Calculated properties

DFT (PBEsol) run on InBSb2 (P-4m2), -1% uniaxial deformation along [100] finished: lowest zone-centre optic mode frequency (negative when imaginary) = 20.88 cm⁻¹
DFT (r2SCAN) run on Ba4SSe3 (Pmmm) finished: one-third of the trace of the high-frequency dielectric tensor = 4.663, directionally averaged long-wavelength refractive index = 2.159
SevenNet-l3i5 (machine-learned potential) run on LiLa2RuO6 (C2/m) (remark: not the ground state) finished: bulk modulus B = 92 GPa
r2SCAN+D4 run on InSbTe3 (R3m), +4.5% shear strain between [1-100] and [0001] finished: strain-induced change in total energy = 0.815 meV per atom, stress in shear = 0.172 GPa
DFT (r2SCAN) run on potassium lutetium sulfide (KLuS2) (R-3m), at the lattice parameters of KInS2 (remark: without LO-TO splitting) finished: ω_max(Γ) = 296 cm⁻¹; vs measured: unstrained KLuS2 (R-3m): highest zone-centre phonon 287 cm⁻¹ (single crystal, 300 K, Raman)
SCAN run on AgIn (Pmma) finished: density of states within about 0.2 eV of the Fermi energy = 0.259 states/eV per atom, mean carrier speed at the Fermi energy = 9.319 10⁵ m/s
LDA+SOC run on MnRhTe (F-43m) finished: calculated VBM–CBM gap = 0.00 eV
r2SCAN0 run on Rb2MnCl5Br (I4mm) finished: maximum spin magnetic moment on a single atom = 3.407 Bohr magnetons
G0W0+BSE run on BN (Fmm2) finished: E_b (lowest direct exciton) = 0.735 eV, lowest bright exciton energy = 5.850 eV, index of refraction at 589 nm (excitons included) = 2.088; vs measured: BN (hexagonal, P63/mmc): exciton binding energy 130 meV, or 0.13 eV; BN (phase not stated): refractive index 2.117 (at 589 nm, 4-coordinate polymorph)
r2SCAN+rVV10 run on D019 WCo3 (P6_3/mmc), under biaxial strain of -2% in the (0001) plane finished: calculated VBM–CBM gap = 0.00 eV
HSE06+D3(BJ) run on Nb2CSe2 (R-3m) (remark: without LO-TO splitting) finished: ω_max(Γ) = 610 cm⁻¹
DFT (r2SCAN) run on Ga5AlN6 (Cmmm), under biaxial strain of -1% in the (001) plane finished: volume = 9.1 Å³/atom